Simulation summary

When AgAlS₂ (P4̄m2, no. 115) (P = 1 GPa) is calculated with r²SCAN, the theoretical Eg is 2.14 eV. In the lab, AgAlS2 (I-42d) at ambient pressure shows a band gap of 3.13 eV (single crystal, room-temperature gap).